Relaxed structures from a DFT study of interstitial Mn in BAs (F-43m)

They can include metastable forms and reference structures, such as a clean host or a free molecule. Learned potentials proposed many of the starting structures, and made any amorphous part.

A periodic cell (As27B27Mn, charge +1, net moment 4 μB), relaxed in HSE06:
55
Lattice="-7.1767 0 7.1767 0 7.1767 7.1767 -7.1767 7.1767 0" pbc="T T T"
B -0.022 0.021 0.036
B -2.4 2.402 0.048
B -4.821 4.817 0.046
B -2.401 0.039 2.409
B -4.807 2.415 2.428
B -0.043 2.401 2.409
B -7.18 4.818 2.409
B -2.416 4.805 2.428
B -4.821 7.181 2.409
As -3.612 3.61 3.614
As -6.004 6.003 3.614
As -8.397 8.395 3.614
B -4.821 0.036 4.834
B -7.182 2.401 4.837
B -2.417 2.416 4.814
B -4.806 4.805 4.813
B -0.039 4.817 4.836
B -7.2 7.199 4.809
B -2.401 7.182 4.836
B -9.537 4.854 4.854
B -4.861 9.541 4.853
As -6.003 3.613 6.005
As -8.374 6.023 6.03
As -3.612 6 6.004
As -10.787 8.396 6.004
As -6.023 8.371 6.03
As -8.396 10.784 6.005
B -4.826 2.397 7.182
B -7.195 4.8 7.216
B -2.396 4.823 7.182
B -9.599 7.202 7.213
B -4.798 7.194 7.215
B -7.204 9.594 7.214
As -10.786 10.785 8.272
As -8.398 3.612 8.4
As -10.786 5.999 8.4
As -6.01 6.011 8.395
As -13.181 8.394 8.398
As -8.386 8.382 8.395
As -3.613 8.398 8.401
As -6.002 10.784 8.399
As -8.394 13.179 8.398
B -4.816 4.806 9.55
B -9.581 9.587 9.549
B -7.198 7.196 9.609
As -8.396 6 10.792
As -10.793 8.298 10.802
As -6.003 8.395 10.792
As -13.278 10.779 10.801
Mn -10.788 10.786 10.791
As -8.297 10.791 10.801
As -10.78 13.274 10.802
As -8.394 8.394 13.185
As -13.182 13.179 13.185
As -10.787 10.785 13.264

A periodic cell (As27B27Mn, net moment 3 μB), relaxed in HSE06 with forces of up to 0.12 eV/Å left:
55
Lattice="-7.1767 0 7.1767 0 7.1767 7.1767 -7.1767 7.1767 0" pbc="T T T"
B -0.022 0.021 0.023
B -2.406 2.408 0.033
B -4.815 4.811 0.033
B -2.391 0.038 2.414
B -4.803 2.417 2.424
B -0.041 2.392 2.414
B -7.181 4.827 2.414
B -2.419 4.802 2.424
B -4.83 7.181 2.414
As -3.611 3.609 3.617
As -6.008 6.007 3.618
As -8.39 8.389 3.618
B -4.815 0.035 4.822
B -7.183 2.406 4.823
B -2.415 2.413 4.817
B -4.807 4.806 4.817
B -0.039 4.812 4.824
B -9.525 4.867 4.837
B -7.199 7.198 4.828
B -2.406 7.184 4.821
B -4.873 9.528 4.837
As -6.006 3.61 6.006
As -8.379 6.018 6.043
As -3.608 6.004 6.005
As -10.79 8.392 6.005
As -6.019 8.378 6.043
As -8.393 10.786 6.006
B -4.824 2.398 7.186
B -7.19 4.8 7.225
B -2.398 4.821 7.186
B -9.599 7.207 7.224
B -4.8 7.189 7.224
B -7.208 9.596 7.225
As -10.788 10.786 8.28
As -8.397 3.604 8.399
As -10.794 6 8.399
As -5.996 5.997 8.413
As -13.184 8.392 8.392
As -8.402 8.399 8.413
As -3.605 8.395 8.399
As -6.001 10.791 8.399
As -8.391 13.181 8.392
B -4.803 4.795 9.585
B -7.199 7.198 9.607
B -9.595 9.601 9.585
As -8.398 5.999 10.789
As -10.816 8.304 10.798
As -6.001 8.397 10.789
As -13.273 10.761 10.798
Mn -10.788 10.787 10.776
As -8.302 10.811 10.799
As -10.759 13.269 10.798
As -8.397 8.397 13.172
As -10.787 10.786 13.225
As -13.178 13.175 13.172

A periodic cell (As27B27Mn, charge -1, net moment 2 μB), relaxed in HSE06:
55
Lattice="-7.1767 0 7.1767 0 7.1767 7.1767 -7.1767 7.1767 0" pbc="T T T"
B -2.383 2.382 0.017
B -4.793 4.79 0.017
B -7.177 7.174 0.002
B -2.377 0.011 2.389
B -4.784 2.391 2.398
B -7.167 4.795 2.39
B -2.393 4.782 2.398
B -4.8 7.162 2.39
B -7.186 9.555 2.39
As -3.588 3.587 3.59
As -5.985 5.981 3.583
As -8.369 8.369 3.583
B -7.169 2.388 4.796
B -9.549 4.804 4.82
B -4.786 4.784 4.791
B -11.964 7.184 4.797
B -7.177 7.174 4.79
B -2.389 7.165 4.797
B -4.803 9.545 4.822
B -9.567 9.566 4.791
B -7.184 11.961 4.796
As -5.983 3.583 5.981
As -8.371 5.979 5.985
As -3.585 5.979 5.981
As -10.769 8.37 5.981
As -5.983 8.369 5.986
As -8.371 10.767 5.981
B -4.792 2.384 7.168
B -7.174 4.781 7.188
B -2.384 4.79 7.168
B -9.57 7.178 7.188
B -4.783 7.172 7.188
B -7.179 9.569 7.188
As -10.765 10.763 8.29
As -8.371 3.58 8.372
As -10.771 5.98 8.372
As -5.973 5.971 8.382
As -13.157 8.371 8.367
As -8.38 8.379 8.382
As -3.581 8.37 8.372
As -5.982 10.769 8.372
As -8.373 13.154 8.368
B -4.786 4.79 9.565
B -7.176 7.175 9.577
B -9.569 9.558 9.565
Mn -10.762 10.765 10.742
As -8.372 5.979 10.77
As -10.776 8.292 10.752
As -5.981 8.371 10.77
As -13.231 10.754 10.752
As -8.297 10.773 10.752
As -10.754 13.235 10.751
As -8.376 8.375 13.151
As -10.766 10.762 13.237
As -13.154 13.152 13.151

A periodic cell (As27B27Mn, charge +1), relaxed in HSE06 with forces of up to 0.13 eV/Å left:
55
Lattice="-7.1767 0 7.1767 0 7.1767 7.1767 -7.1767 7.1767 0" pbc="T T T"
B -0.023 0.021 0.031
B -2.399 2.398 0.043
B -4.824 4.822 0.044
B -2.395 0.033 2.407
B -4.804 2.417 2.427
B -0.032 2.394 2.408
B -7.191 4.825 2.408
B -2.418 4.802 2.428
B -4.827 7.187 2.408
As -3.611 3.61 3.617
As -6.005 6.002 3.615
As -8.392 8.392 3.615
B -4.823 0.034 4.833
B -7.19 2.397 4.832
B -2.415 2.414 4.816
B -9.562 4.839 4.841
B -4.806 4.804 4.817
B -0.033 4.821 4.833
B -7.199 7.197 4.815
B -2.398 7.187 4.832
B -4.838 9.559 4.843
As -6.006 3.609 6.005
As -8.379 6.016 6.027
As -3.611 6.003 6.005
As -10.785 8.393 6.006
As -6.019 8.377 6.026
As -8.393 10.784 6.007
B -4.824 2.396 7.192
B -7.196 4.796 7.214
B -2.397 4.822 7.193
B -9.6 7.199 7.213
B -4.797 7.195 7.213
B -7.2 9.598 7.214
As -10.785 10.783 8.308
As -8.395 3.609 8.4
As -10.788 6.001 8.401
As -6.011 6.009 8.396
As -13.182 8.391 8.392
As -8.387 8.385 8.394
As -3.61 8.394 8.4
As -6.004 10.787 8.401
As -8.393 13.181 8.393
B -4.818 4.817 9.574
B -7.199 7.198 9.616
B -9.578 9.574 9.575
As -8.397 5.998 10.791
As -10.795 8.315 10.794
As -6.001 8.396 10.791
As -13.257 10.776 10.797
Mn -10.792 10.792 10.755
As -8.319 10.794 10.793
As -10.776 13.26 10.799
As -8.395 8.393 13.186
As -13.181 13.18 13.185
As -10.791 10.787 13.259

A periodic cell (As27B27Mn, charge +1, net moment 2 μB), relaxed in HSE06 with forces of up to 0.15 eV/Å left:
55
Lattice="-7.1767 0 7.1767 0 7.1767 7.1767 -7.1767 7.1767 0" pbc="T T T"
B -2.376 2.38 0.018
B -4.8 4.793 0.018
B -7.177 7.175 0.002
B -2.371 0.018 2.381
B -4.785 2.394 2.403
B -7.172 4.803 2.382
B -2.391 4.779 2.403
B -4.806 7.156 2.381
B -7.181 9.547 2.382
As -3.588 3.587 3.588
As -5.989 5.979 3.589
As -8.364 8.37 3.59
B -4.8 0.013 4.801
B -7.174 2.38 4.801
B -9.522 4.842 4.823
B -4.787 4.78 4.785
B -7.177 7.174 4.795
B -2.377 7.16 4.802
B -4.832 9.507 4.824
B -9.566 9.569 4.785
B -7.179 11.97 4.802
As -5.988 3.588 5.974
As -8.352 6 6.02
As -3.592 5.979 5.972
As -6.002 8.349 6.02
As -10.761 8.37 5.972
As -8.365 10.761 5.973
B -4.806 2.37 7.145
B -2.37 4.803 7.145
B -7.168 4.775 7.194
B -9.584 7.18 7.193
B -4.77 7.169 7.193
B -7.186 9.575 7.195
As -10.765 10.764 8.233
As -8.368 3.587 8.377
As -10.764 5.973 8.376
As -5.98 5.984 8.376
As -13.156 8.367 8.362
As -8.374 8.365 8.376
As -3.589 8.377 8.376
As -5.985 10.763 8.377
As -8.374 13.16 8.363
B -4.763 4.774 9.524
B -9.589 9.577 9.523
B -7.177 7.175 9.585
Mn -10.764 10.762 10.736
As -8.369 5.975 10.764
As -10.793 8.28 10.784
As -5.984 8.375 10.764
As -13.227 10.734 10.785
As -8.302 10.792 10.785
As -10.737 13.246 10.783
As -8.374 8.37 13.155
As -10.766 10.763 13.229
As -13.155 13.157 13.155

A periodic cell (As27B27Mn, charge +2, net moment 5 μB), relaxed in DD-RSH-CAM with forces of up to 0.12 eV/Å left:
55
Lattice="-7.1767 0 7.1767 0 7.1767 7.1767 -7.1767 7.1767 0" pbc="T T T"
B -2.378 2.354 0.023
B -0.034 2.362 2.369
B -2.406 4.768 2.389
B -4.813 7.139 2.37
As -3.6 3.575 3.573
As -5.988 5.963 3.578
As -8.387 8.364 3.578
B -2.408 2.383 4.774
B -9.531 4.821 4.826
B -4.792 4.766 4.774
B -0.035 4.798 4.806
B -2.376 7.138 4.805
B -7.187 7.164 4.761
B -4.842 9.509 4.825
As -5.988 3.579 5.963
As -8.357 5.994 5.989
As -3.603 5.962 5.963
As -6.016 8.336 5.988
As -10.772 8.364 5.964
As -8.388 10.748 5.962
B -4.815 2.361 7.148
B -2.383 4.79 7.147
B -7.188 4.759 7.167
B -9.592 7.163 7.167
B -4.782 7.165 7.165
B -7.187 9.569 7.165
B -4.821 11.973 7.2
B -7.188 14.34 7.187
As -10.775 10.753 8.245
As -6.02 5.998 8.327
As -8.354 8.332 8.328
As -8.385 3.58 8.363
As -10.77 5.966 8.363
As -13.166 8.361 8.364
As -3.605 8.362 8.363
As -5.991 10.746 8.363
As -8.386 13.143 8.363
B -4.849 4.828 9.506
B -2.385 7.189 9.545
B -9.524 9.503 9.506
B -7.164 11.967 9.544
B -7.188 7.163 9.573
B -4.793 9.559 9.566
As -8.386 5.963 10.747
As -5.99 8.363 10.747
As -10.764 8.236 10.753
As -8.261 10.742 10.754
As -13.289 10.764 10.753
Mn -10.775 10.754 10.768
As -10.786 13.271 10.755
B -4.823 7.19 11.983
B -7.164 9.528 11.983
As -8.378 8.351 13.156
As -13.176 13.152 13.156
As -10.775 10.754 13.279

A periodic cell (As27B27Mn, charge +1, net moment 4 μB), relaxed in DD-RSH-CAM with forces of up to 0.12 eV/Å left:
55
Lattice="-7.1767 0 7.1767 0 7.1767 7.1767 -7.1767 7.1767 0" pbc="T T T"
B -0.022 0.021 0.038
B -2.398 2.401 0.052
B -4.823 4.817 0.051
B -2.401 0.039 2.409
B -4.806 2.415 2.43
B -0.044 2.401 2.409
B -7.179 4.818 2.409
B -2.417 4.804 2.429
B -4.821 7.181 2.409
As -3.612 3.61 3.613
As -6.003 6.002 3.614
As -8.397 8.395 3.614
B -4.824 0.039 4.837
B -7.178 2.398 4.841
B -2.417 2.416 4.814
B -4.806 4.805 4.813
B -0.043 4.82 4.84
B -7.2 7.199 4.808
B -2.397 7.179 4.839
B -9.534 4.854 4.857
B -4.864 9.541 4.857
As -6.002 3.614 6.005
As -8.372 6.025 6.03
As -3.612 6 6.004
As -10.787 8.396 6.004
As -6.024 8.369 6.03
As -8.396 10.783 6.005
B -4.83 2.395 7.18
B -7.196 4.799 7.216
B -2.392 4.825 7.18
B -9.601 7.2 7.212
B -4.796 7.195 7.215
B -7.202 9.595 7.214
As -10.786 10.785 8.256
As -8.398 3.613 8.402
As -10.786 5.998 8.401
As -6.012 6.015 8.389
As -13.183 8.394 8.399
As -8.384 8.378 8.389
As -3.613 8.399 8.402
As -6.002 10.783 8.401
As -8.393 13.179 8.399
B -4.823 4.81 9.54
B -9.573 9.584 9.539
B -7.198 7.196 9.61
As -8.396 6 10.791
As -10.789 8.29 10.804
As -6.004 8.395 10.791
As -13.29 10.782 10.804
Mn -10.788 10.787 10.781
As -8.286 10.788 10.804
As -10.783 13.282 10.803
As -8.393 8.394 13.187
As -13.183 13.179 13.187
As -10.786 10.785 13.273

A periodic cell (As27B27Mn, net moment 3 μB), relaxed in DD-RSH-CAM with forces of up to 0.18 eV/Å left:
55
Lattice="-7.1767 0 7.1767 0 7.1767 7.1767 -7.1767 7.1767 0" pbc="T T T"
B -0.022 0.021 0.028
B -2.402 2.405 0.04
B -4.819 4.813 0.04
B -2.387 0.04 2.413
B -4.802 2.417 2.425
B -0.043 2.389 2.413
B -7.178 4.83 2.413
B -2.42 4.802 2.425
B -4.834 7.179 2.413
As -3.611 3.609 3.617
As -6.007 6.006 3.617
As -8.391 8.389 3.617
B -4.819 0.037 4.826
B -7.179 2.404 4.83
B -2.415 2.412 4.817
B -4.807 4.807 4.817
B -0.043 4.815 4.83
B -9.521 4.869 4.843
B -7.199 7.198 4.825
B -2.403 7.182 4.826
B -4.878 9.527 4.843
As -6.004 3.611 6.006
As -8.376 6.021 6.04
As -3.608 6.003 6.005
As -10.79 8.393 6.005
As -6.023 8.374 6.04
As -8.395 10.784 6.007
B -4.829 2.395 7.186
B -7.193 4.797 7.224
B -2.393 4.824 7.186
B -9.603 7.204 7.222
B -4.796 7.192 7.222
B -7.206 9.599 7.224
As -10.788 10.786 8.261
As -8.396 3.605 8.402
As -10.794 6 8.401
As -6.001 6.003 8.402
As -13.186 8.391 8.392
As -8.397 8.393 8.403
As -3.604 8.395 8.401
As -6.002 10.791 8.402
As -8.389 13.181 8.392
B -4.813 4.801 9.575
B -7.199 7.198 9.609
B -9.585 9.595 9.575
As -8.398 5.999 10.788
As -10.816 8.289 10.797
As -6 8.397 10.789
As -13.291 10.762 10.798
Mn -10.788 10.786 10.772
As -8.285 10.81 10.798
As -10.759 13.283 10.797
As -8.395 8.396 13.174
As -10.787 10.786 13.241
As -13.18 13.175 13.174

A periodic cell (As27B27Mn, charge -1, net moment 2 μB), relaxed in DD-RSH-CAM:
55
Lattice="-7.1767 0 7.1767 0 7.1767 7.1767 -7.1767 7.1767 0" pbc="T T T"
B -2.381 2.381 0.022
B -4.795 4.792 0.022
B -7.176 7.175 0.004
B -2.376 0.015 2.39
B -4.783 2.391 2.399
B -7.164 4.795 2.391
B -2.393 4.782 2.399
B -4.801 7.158 2.391
B -7.189 9.554 2.391
As -3.588 3.587 3.591
As -5.987 5.982 3.582
As -8.367 8.368 3.582
B -7.166 2.386 4.801
B -9.538 4.817 4.83
B -4.786 4.784 4.79
B -11.966 7.188 4.803
B -7.177 7.175 4.789
B -2.387 7.161 4.802
B -4.814 9.533 4.832
B -9.567 9.566 4.79
B -7.187 11.964 4.801
As -5.984 3.583 5.981
As -8.366 5.985 5.988
As -3.585 5.981 5.981
As -10.768 8.369 5.981
As -5.988 8.364 5.988
As -8.369 10.767 5.981
B -4.795 2.38 7.163
B -7.175 4.779 7.188
B -2.381 4.793 7.163
B -9.571 7.178 7.189
B -4.782 7.172 7.189
B -7.178 9.571 7.188
As -10.765 10.763 8.263
As -8.37 3.58 8.371
As -10.772 5.981 8.371
As -5.978 5.974 8.377
As -13.158 8.371 8.367
As -8.376 8.375 8.377
As -3.581 8.369 8.371
As -5.983 10.77 8.371
As -8.372 13.156 8.367
B -4.791 4.799 9.545
B -9.563 9.55 9.545
B -7.176 7.175 9.577
Mn -10.764 10.764 10.748
As -8.37 5.98 10.769
As -10.774 8.273 10.751
As -5.983 8.369 10.769
As -13.248 10.754 10.753
As -8.281 10.773 10.753
As -10.755 13.254 10.751
As -8.377 8.374 13.154
As -13.153 13.152 13.154
As -10.766 10.762 13.253

A periodic cell (As27B27Mn, charge +1), relaxed in DD-RSH-CAM with forces of up to 0.17 eV/Å left:
55
Lattice="-7.1767 0 7.1767 0 7.1767 7.1767 -7.1767 7.1767 0" pbc="T T T"
B -0.023 0.021 0.033
B -2.399 2.398 0.045
B -4.824 4.822 0.046
B -2.395 0.035 2.408
B -4.804 2.417 2.427
B -0.033 2.395 2.408
B -7.189 4.824 2.409
B -2.418 4.802 2.427
B -4.826 7.186 2.409
As -3.611 3.61 3.617
As -6.005 6.002 3.614
As -8.393 8.393 3.614
B -4.824 0.036 4.835
B -7.188 2.396 4.833
B -2.416 2.415 4.816
B -9.56 4.842 4.843
B -4.806 4.804 4.817
B -0.036 4.822 4.835
B -7.199 7.197 4.814
B -2.397 7.184 4.833
B -4.84 9.557 4.845
As -6.005 3.609 6.005
As -8.378 6.018 6.027
As -3.611 6.003 6.005
As -10.786 8.394 6.006
As -6.02 8.376 6.027
As -8.394 10.784 6.006
B -4.824 2.396 7.192
B -7.197 4.796 7.213
B -2.398 4.822 7.192
B -9.6 7.199 7.213
B -4.797 7.195 7.213
B -7.2 9.598 7.214
As -10.786 10.783 8.305
As -8.395 3.609 8.4
As -10.788 6.001 8.401
As -6.013 6.012 8.392
As -13.182 8.392 8.393
As -8.384 8.383 8.39
As -3.611 8.395 8.4
As -6.003 10.787 8.401
As -8.393 13.181 8.394
B -4.822 4.82 9.573
B -7.199 7.198 9.616
B -9.574 9.571 9.573
As -8.397 5.998 10.79
As -10.792 8.31 10.793
As -6 8.396 10.79
As -13.263 10.779 10.797
Mn -10.792 10.792 10.759
As -8.314 10.791 10.795
As -10.78 13.265 10.797
As -8.395 8.393 13.186
As -13.181 13.18 13.185
As -10.79 10.787 13.262

A periodic cell (As27B27Mn, charge +1, net moment 2 μB), relaxed in DD-RSH-CAM:
55
Lattice="-7.1767 0 7.1767 0 7.1767 7.1767 -7.1767 7.1767 0" pbc="T T T"
B -2.377 2.38 0.019
B -4.799 4.793 0.019
B -7.176 7.175 0.009
B -2.374 0.021 2.385
B -4.785 2.394 2.399
B -7.169 4.801 2.385
B -2.392 4.779 2.4
B -4.803 7.152 2.385
B -7.184 9.549 2.385
As -3.588 3.586 3.586
As -5.986 5.977 3.589
As -8.367 8.373 3.588
B -4.803 0.017 4.803
B -7.171 2.376 4.805
B -9.519 4.847 4.832
B -4.784 4.78 4.787
B -7.177 7.175 4.794
B -2.374 7.156 4.803
B -4.835 9.502 4.833
B -9.568 9.57 4.787
B -7.181 11.974 4.805
As -5.987 3.586 5.972
As -8.352 5.999 6.013
As -3.587 5.98 5.973
As -10.766 8.37 5.973
As -6.002 8.35 6.013
As -8.366 10.764 5.972
B -4.805 2.373 7.148
B -2.371 4.801 7.148
B -7.167 4.777 7.193
B -9.578 7.182 7.191
B -4.776 7.167 7.192
B -7.187 9.572 7.193
As -10.765 10.763 8.232
As -8.369 3.586 8.375
As -10.764 5.975 8.373
As -5.98 5.983 8.375
As -13.154 8.369 8.366
As -8.373 8.367 8.376
As -3.588 8.375 8.373
As -5.985 10.764 8.375
As -8.376 13.158 8.366
B -4.772 4.789 9.524
B -9.581 9.562 9.525
B -7.177 7.175 9.581
Mn -10.765 10.762 10.738
As -8.369 5.974 10.761
As -10.781 8.27 10.779
As -5.984 8.376 10.761
As -13.237 10.745 10.78
As -8.291 10.781 10.78
As -10.749 13.257 10.779
As -8.374 8.367 13.159
As -10.765 10.763 13.228
As -13.156 13.159 13.159
